Simulation summary

[LAK] scandium aluminate (ScAlO3) (space group Pm-3m, cubic): mean electron effective mass = 0.66 m_e
[MACE-MPA-0 (machine-learned potential)] Ag3Fe (space group Fm-3m) (remark: without LO-TO splitting): highest zone-center phonon frequency = 160 cm-1
[GGA-PBEsol] B1 indium(III) nitride: density of states within about 0.2 eV of the Fermi level = 0.009 states/eV per atom, shear modulus (Hill average) = 104.8 GPa, Young's modulus (Hill average) = 263.1 GPa, energy relative to the wurtzite structure = 163.5 meV/atom, Poisson's ratio (Hill average) = 0.255, longitudinal speed of sound in a polycrystal = 6.122 km/s
[GGA-PBE] CuBiBr4 (space group Cmmm, orthorhombic) (remark: doubtful): volume = 32.2 Å³/atom
[MACE-MPA-0 (machine-learned potential)] awaruite (Ni3Fe), -1% biaxial strain in the (001) plane: volume = 11.1 Å³/atom; vs experiment: unstrained Ni3Fe (Pm-3m): volume 11.14 Å³/atom (diffraction)
[GGA-PBE] PtPdSe2S2 (space group P2_1/c, monoclinic), -0.8% biaxial strain in the (001) plane (remark: doubtful: it relaxed to a cell whose proportions differ from the given one's by over 8%): hole mass (harmonic mean over directions) = 1.139 m_e, energy relative to the unstrained cell = 0.882 meV/atom, mean in-plane stress, positive in tension = -0.753 GPa
[PET-MAD-S 1.6+D3(BJ) (machine-learned potential)] InAuS3 (space group C2/c, monoclinic): volume = 21.5 Å³/atom
[r2SCAN meta-GGA] Y2HfTiO7 (space group Cm): formation energy = -3.65 eV/atom
[GGA-PBE] Sr2HfSnO6 (space group P4/mmm, tetragonal), at 8 GPa: volume = 13.4 Å³/atom
[GGA-PBE] Ir2PtNiSi4 (space group Pm, monoclinic), -0.8% biaxial strain in the (100) plane: volume = 14.1 Å³/atom
[DFT-LDA] SbNbAs2Br2 (space group P-6m2, hexagonal), on the lattice of SbNbAs2Cl2: density of states within about 0.2 eV of the Fermi level = 0.538 states/eV per atom
[PBE+D3(BJ)] BiSbSe3 (space group Cm) (remark: doubtful: the gap is so narrow that the bands may be inverted): mean electron effective mass = 0.15 m_e
[r2SCAN meta-GGA] Ti2CN (space group Cmmm, orthorhombic), +1.2% shear strain between [001] and [100]: mean distance to the nearest neighbour = 2.125 Å, shortest distance from N to its first shell of neighbours = 2.129 Å, longest distance from N to its first shell of neighbours = 2.173 Å
[PBE+D3(BJ)] δ-gallium(II) selenide (space group P6_3mc, hexagonal), +2.4% biaxial strain in the (0001) plane, other dimensions held: mean distance to the nearest neighbour = 2.478 Å, shortest distance from Se to its first shell of neighbours = 2.503 Å, longest distance from Se to its first shell of neighbours = 2.504 Å
[HSE06 hybrid DFT] Pb3ZrTi2O9 (space group Pmm2, orthorhombic), +3% biaxial strain in the (100) plane: calculated band gap = 3.28 eV
[GGA-PBEsol] VNbCN (space group P3m1, trigonal): volume = 9.6 Å³/atom
[LDA (VWN)] AuHg3 (space group P6_3/mmc, hexagonal): calculated band gap = 0.00 eV
[GGA-PBE] Ge3As4 (space group P-43m, cubic): Poisson's ratio (Hill average) = 0.253, longitudinal speed of sound in a polycrystal = 4.089 km/s, transverse speed of sound in a polycrystal = 2.350 km/s, elastic Debye temperature = 269.2 K
[GGA-PBEsol] AuSbO2 (space group R-3m, rhombohedral), at 10 GPa: change in volume = -8.356 %
[DFT-LDA] Co3Cu2 (space group Immm, orthorhombic), +1.6% uniaxial strain along [100]: longest distance from Cu to its first shell of neighbours = 2.474 Å, mean transverse strain = -0.511 %
[MACE-MPA-0 (machine-learned potential)] YIn2AlN4 (space group I4/mmm, tetragonal): elastic constant C44 = 113.7 GPa, Poisson's ratio (Hill average) = 0.272, longitudinal speed of sound in a polycrystal = 6.704 km/s, transverse speed of sound in a polycrystal = 3.753 km/s, elastic Debye temperature = 536.0 K
[GGA-PBE] PtCu (space group P6_3/mmc, hexagonal): density of states within about 0.2 eV of the Fermi level = 0.413 states/eV per atom, mean Fermi velocity = 7.391 10⁵ m/s
[GGA-PBEsol] Pb5Sb (space group R32, rhombohedral): density of states within about 0.2 eV of the Fermi level = 0.519 states/eV per atom
[rev-vdW-DF2] MgGeO2 (space group P4mm): density = 3.491 g/cm³, mean distance to the nearest neighbour = 2.037 Å, lattice constant a = 3.871 Å, lattice constant c = 12.28 Å, mean distance from the Ge site to its 4 nearest neighbours = 2.148 Å